Computed values

We ran PW91 on CdAs2 (space group I4122) (+3% biaxial strain in the (001) plane) and found that its lowest ω_opt(Γ) (< 0 if imaginary) is 48.77 cm-1. When monoclinic Sn3Si3C4Ge2 (space group Cm, monoclinic) is calculated with PBEsol, the shortest Ge–neighbor distance in the first coordination shell is 2.283 angstrom and the first-shell Ge bond distance (max.) is 2.594 angstrom. When 2H-NbSe2 (space group P63/mmc) (+1% biaxial strain in the (0001) plane) is calculated with PBE+D3(BJ), the calculated bandgap is 0.00 eV. Experimentally, unstrained NbSe2 (2H, P63/mmc) has a band gap of 0 eV (a metal, no gap). We ran MACE-MPA-0 (machine-learned potential) on alpha-Sn2P2O7 (space group P21/c) (-1.5% biaxial strain in the (001) plane) and found that its strain energy per atom is 1.479 meV per atom and its average in-plane stress (σxx + σyy)/2 (tensile > 0) is -0.972 GPa. We ran EAM (force field) on cubic Co3Fe5 (space group Im-3m, cubic) (ε_biax = +1.5% in the (111) plane) and found that its strain energy per atom is 6.137 meV per atom and its average in-plane stress (σxx + σyy)/2 (tensile > 0) is 5.586 GPa. When hexagonal TiCsBr3 (space group P6_3/mmc, hexagonal) (ε_biax = +1% in the (0001) plane) is calculated with PBEsol, the out-of-plane strain normal to (0001) is -0.452 %. When Sr2SnZrO6 (space group P4/mmm) is calculated with PBEsol, the ΔEf is -2.85 eV atom⁻¹. We ran r2SCAN on monoclinic V2Na2K2O5 (space group P2_1/c, monoclinic) and found that its highest spin magnetic moment among all atomic sites is 1.760 μ_B. We ran PBE on tetragonal FeCdMg6O8 (space group P4/mmm, tetragonal) (ε_biax = -0.5% in the (001) plane) and found that its volume is 10.3 Å^3/atom. We ran PBE+D3(BJ) on 2H-GaS (ε_biax = -1% in the (0001) plane) and found that its volume is 21.4 Å^3/atom. Experimentally, unstrained GaS (P63/mmc) has a volume of 21.57 Å³/atom (diffraction). We ran GW (G₀W₀@PBE) on rhombohedral MoS2 (ε_biax = +1.5% in the (0001) plane) and found that its calculated bandgap is 1.09 eV. We ran HSE06@PBE on a free-standing 2D crystal of Ga6Se5S (remark: doubtful) and found that its EA is 3.68 eV. When RuCo2PtSi4 (space group R-3m) is calculated with PBE, the volume is 12.5 Å^3/atom. We ran PBE on hexagonal MgS2 (space group P6_3/mmc, hexagonal) (remark: doubtful) and found that its static dielectric constant is 9.4. When elpasolite (AlNaK2F6) is calculated with PBE, the electron band mass is 0.54 m0. We ran WC on tetragonal CuPt2 (space group I4/mmm, tetragonal) and found that its density of states within about 0.2 eV of the Fermi energy is 1.213 states/eV per atom and its average band velocity magnitude at EF is 3.499 10⁵ m/s. We ran PET-MAD-S 1.6 (machine-learned potential) on orthorhombic NbTaN2 (space group Pmm2, orthorhombic) (50% unlike-species pairs, Pmm2 ordering) and found that its energy relative to the Pmm2 ordering with 17% unlike pairs is -7.989 meV per atom. When B2 ZnAu (space group Pm-3m, cubic) (P = 12 GPa) is calculated with PBEsol, the lattice constant a is 3.057 angstrom, the density ρ is 15.25 g/cm3, the mean NN distance is 2.647 angstrom, the shortest Zn–neighbor distance in the first coordination shell is 2.647 angstrom, the first-shell Zn bond distance (max.) is 2.647 angstrom and the change in cell volume is -6.755 %. In the lab, ZnAu (Pm-3m) at ambient pressure shows a = 3.19 Å (diffraction). When trigonal Nb2W (space group P-3m1, trigonal) is calculated with PW91, the density of states within about 0.2 eV of the Fermi energy is 0.840 states/eV per atom. We ran rSCAN on Au2PbSnO4 (space group P-3m1) and found that its density of states within about 0.2 eV of the Fermi energy is 0.316 states/eV per atom. When a free-standing 2D crystal of GaInSe2 (ε_biax = +1.2% in plane) is calculated with PBE (remark: doubtful), the VBM depth below vacuum is 5.90 eV. We ran PBE+U on monoclinic FeIn3Li4O8 (space group C2/m, monoclinic) and found that its ΔEf is -2.02 eV atom⁻¹. We ran PBEsol on orthorhombic SnBa (space group Cmcm, orthorhombic) (remark: doubtful) and found that its average band velocity magnitude at EF is 3.108 10⁵ m/s. When Hf2SSe3 (space group P3m1) is calculated with LDA (remark: doubtful: it includes the strain energy of another functional's geometry), the ΔEf is -1.42 eV atom⁻¹.